First-principles data

Compound  Symmetry  measured  Method  Remark  Result
GaAlNP  P3m1  -  PET-OMat-S+D3(BJ) (machine-learned potential)  -  arithmetic mean of the Voigt and Reuss shear moduli 53.52 GPa; Young's modulus E in the Hill approximation 137.8 GPa; elastic constant C11 172.4 GPa; elastic constant C12 62.04 GPa; elastic constant C13 66.42 GPa; elastic constant C33 253.9 GPa
InAl₂N₃ (indium aluminum nitride)  Cmc2₁  -  MACE-MPA-0 (machine-learned potential)  -  arithmetic mean of the Voigt and Reuss shear moduli 83.84 GPa; Young's modulus E in the Hill approximation 215.6 GPa; ν_VRH 0.286; empirically estimated Vickers hardness 12.66 GPa; aggregate compressional wave velocity VP 7.654 km/s; isotropic aggregate VS 4.191 km/s
In₂AlGaS₂Se₂  Pm  -  MACE-MPA-0+D3(BJ) (machine-learned potential)  -  arithmetic mean of the Voigt and Reuss shear moduli 18.97 GPa; Young's modulus E in the Hill approximation 47.15 GPa; largest normal-mode wavenumber at the simulation cell's Brillouin-zone center 366.8 cm⁻¹; mixing energy relative to InGaSSe and InAlSSe in the Pm structure -16.99 meV/atom; ν_VRH 0.243
Zn₅CdSe₃Te₃  P31m  -  PET-MAD-S 1.6 (machine-learned potential)  -  arithmetic mean of the Voigt and Reuss shear moduli 22.88 GPa; Young's modulus E in the Hill approximation 59.62 GPa; largest normal-mode wavenumber at the simulation cell's Brillouin-zone center 206.2 cm⁻¹; mixing energy relative to Cd₂SeTe and Zn₂SeTe in the P3m1 structure -8.431 meV/atom
BaSrZrTiO6  F-43m  -  DFT-PBE  -  arithmetic mean of the Voigt and Reuss shear moduli 93.44 GPa; Young's modulus E in the Hill approximation 234.3 GPa; largest normal-mode wavenumber at the simulation cell's Brillouin-zone center 779.4 cm⁻¹; ν_VRH 0.254; aggregate compressional wave velocity VP 7.120 km/s; isotropic aggregate VS 4.090 km/s
Hg2MgZn3Se6  P1  -  MACE-MPA-0 (machine-learned potential)  -  arithmetic mean of the Voigt and Reuss shear moduli 18.41 GPa; Young's modulus E in the Hill approximation 48.94 GPa; largest normal-mode wavenumber at the simulation cell's Brillouin-zone center 263.3 cm⁻¹; mixing energy relative to HgZn₂Se₃ and HgMg₂Se₃ in the Imm2 structure 4.521 meV/atom
SrHfZn₂ intermetallic  P4/mmm  -  MACE-MPA-0 (machine-learned potential)  -  arithmetic mean of the Voigt and Reuss shear moduli 31.88 GPa; Young's modulus E in the Hill approximation 78.73 GPa; elastic constant C11 73.73 GPa; elastic constant C12 32.93 GPa; elastic constant C13 33.04 GPa; elastic constant C33 105.6 GPa
InGa2Al3P2N4  Cm  -  PET-MAD-S 1.6 (machine-learned potential)  -  arithmetic mean of the Voigt and Reuss shear moduli 70.89 GPa; Young's modulus E in the Hill approximation 180.7 GPa; largest normal-mode wavenumber at the simulation cell's Brillouin-zone center 709.7 cm⁻¹; mixing energy relative to InGa₂Al₃P₆ and InGa₂Al₃N₆ in the P1 structure 281.2 meV/atom; ν_VRH 0.274; empirically estimated Vickers hardness 10.71 GPa
CoNiCu intermetallic  P3m1  -  PET-OMat-S (machine-learned potential)  -  arithmetic mean of the Voigt and Reuss shear moduli 75.50 GPa; Young's modulus E in the Hill approximation 198.3 GPa; elastic constant C11 311.6 GPa; elastic constant C12 129.0 GPa; elastic constant C13 98.56 GPa; elastic constant C33 319.5 GPa
YSc3Pt4Bi4  P-43m  -  PET-OMat-S (machine-learned potential)  -  arithmetic mean of the Voigt and Reuss shear moduli 44.75 GPa; Young's modulus E in the Hill approximation 114.6 GPa; largest normal-mode wavenumber at the simulation cell's Brillouin-zone center 212.1 cm⁻¹; mixing energy relative to YPtBi and ScPtBi in the F4̄3m structure 7.126 meV/atom; ν_VRH 0.281; aggregate compressional wave velocity VP 3.706 km/s
Si₇Ge  P4̄3m  -  PET-OMat-S (machine-learned potential)  -  arithmetic mean of the Voigt and Reuss shear moduli 58.84 GPa; Young's modulus E in the Hill approximation 143.1 GPa; enthalpy of mixing ΔH_mix with respect to pure Fd3̄m silicon and Fd3̄m germanium 7.962 meV/atom; ν_VRH 0.215; empirically estimated Vickers hardness 8.885 GPa; aggregate compressional wave velocity VP 7.765 km/s
TiWNi₄ intermetallic  C2/m  -  PET-OMat-S (machine-learned potential)  -  arithmetic mean of the Voigt and Reuss shear moduli 77.16 GPa; Young's modulus E in the Hill approximation 205.5 GPa
indium monophosphide  -  shear modulus 34.3 GPa (isotropic average of measured elastic constants), Young's modulus 89 GPa, C11 101.1 GPa (298 K), C12 56.1 GPa (298 K), C44 45.6 GPa (298 K), Poisson's ratio 0.37 (zincblende, single crystal, 300 K, stress and strain within (111) plane, derived from measured elastic constants, ultrasound velocity)  PBE+D4  -  arithmetic mean of the Voigt and Reuss shear moduli 31.27 GPa; Young's modulus E in the Hill approximation 80.93 GPa; elastic constant C11 91.88 GPa; elastic constant C12 52.37 GPa; elastic constant C44 42.53 GPa; ν_VRH 0.294
B₃PN₂  Cmc2₁  -  MACE-MPA-0 (machine-learned potential)  -  arithmetic mean of the Voigt and Reuss shear moduli 107.5 GPa; Young's modulus E in the Hill approximation 273.2 GPa; largest normal-mode wavenumber at the simulation cell's Brillouin-zone center 665.6 cm⁻¹; mixing energy relative to BN and BP in the P63mc structure 546.1 meV/atom; ν_VRH 0.271; empirically estimated Vickers hardness 16.23 GPa
AlIn₃Ga₂P₂Sb₄  C2  -  PET-MAD-S 1.6 (machine-learned potential)  -  arithmetic mean of the Voigt and Reuss shear moduli 27.64 GPa; Young's modulus E in the Hill approximation 70.54 GPa; largest normal-mode wavenumber at the simulation cell's Brillouin-zone center 362.4 cm⁻¹; mixing energy relative to In₂GaPSb₂ and Al₂GaPSb₂ in the I4̄m2 structure 1.667 meV/atom; ν_VRH 0.276; empirically estimated Vickers hardness 4.174 GPa
Ta₅Al₂C₃ (tantalum aluminum carbide)  R3̄m  -  PET-OMat-S (machine-learned potential)  -  arithmetic mean of the Voigt and Reuss shear moduli 124.5 GPa; Young's modulus E in the Hill approximation 310.6 GPa; elastic constant C11 354.6 GPa; elastic constant C12 111.8 GPa; elastic constant C13 145.0 GPa; elastic constant C33 329.2 GPa
MgPt2Al  P21  -  PET-OMat-S (machine-learned potential)  -  arithmetic mean of the Voigt and Reuss shear moduli 47.18 GPa; Young's modulus E in the Hill approximation 127.6 GPa; ν_VRH 0.353; aggregate compressional wave velocity VP 4.192 km/s; isotropic aggregate VS 2.000 km/s; θD from elastic constants 268.4 K
Tl₂ZnI₃Cl  P2₁  -  PET-OMAD-S (machine-learned potential)  -  arithmetic mean of the Voigt and Reuss shear moduli 4.64 GPa; Young's modulus E in the Hill approximation 11.78 GPa; largest normal-mode wavenumber at the simulation cell's Brillouin-zone center 277.3 cm⁻¹; ν_VRH 0.271; aggregate compressional wave velocity VP 1.588 km/s; isotropic aggregate VS 0.891 km/s
Na2LiN3C3O3  Cm  -  MACE-MPA-0 (machine-learned potential)  doubtful: the cell is unstable against strain in DFT  arithmetic mean of the Voigt and Reuss shear moduli 8.55 GPa; Young's modulus E in the Hill approximation 23.16 GPa; ν_VRH 0.354; aggregate compressional wave velocity VP 4.671 km/s; isotropic aggregate VS 2.220 km/s; θD from elastic constants 306.5 K
FeCo₂Ni₂ intermetallic  C2/m  -  MACE-MPA-0 (machine-learned potential)  -  arithmetic mean of the Voigt and Reuss shear moduli 88.02 GPa; Young's modulus E in the Hill approximation 228.3 GPa; ν_VRH 0.297; aggregate compressional wave velocity VP 5.924 km/s; isotropic aggregate VS 3.183 km/s; θD from elastic constants 473.9 K
HfTiW₂O₈ (hafnium titanium tungsten oxide)  P1  -  MACE-MPA-0 (machine-learned potential)  -  arithmetic mean of the Voigt and Reuss shear moduli 60.23 GPa; Young's modulus E in the Hill approximation 161.9 GPa; largest normal-mode wavenumber at the simulation cell's Brillouin-zone center 620.3 cm⁻¹; mixing energy relative to HfWO₄ and TiWO₄ in the Pc structure 3.340 meV/atom; ν_VRH 0.344; aggregate compressional wave velocity VP 5.346 km/s
InGaN₂ (indium gallium nitride)  C2/m  -  r2SCAN+D3(BJ)  -  arithmetic mean of the Voigt and Reuss shear moduli 111.6 GPa; Young's modulus E in the Hill approximation 285.4 GPa; elastic constant C11 377.0 GPa; elastic constant C12 162.2 GPa; elastic constant C13 100.8 GPa; elastic constant C33 452.2 GPa
Sn₃PbSe₄ (tin lead selenide)  Pm3̄m  -  DFT-PBEsol  -  arithmetic mean of the Voigt and Reuss shear moduli 30.33 GPa; Young's modulus E in the Hill approximation 77.29 GPa; elastic constant C11 143.8 GPa; elastic constant C12 13.75 GPa; elastic constant C44 17.18 GPa; ν_VRH 0.274
Cu3Au-type Ag₃Au  -  -  PET-OMAD-S (machine-learned potential)  -  arithmetic mean of the Voigt and Reuss shear moduli 41.59 GPa; Young's modulus E in the Hill approximation 112.1 GPa; enthalpy of mixing ΔH_mix with respect to pure Fm3̄m silver and Fm3̄m gold -40.57 meV/atom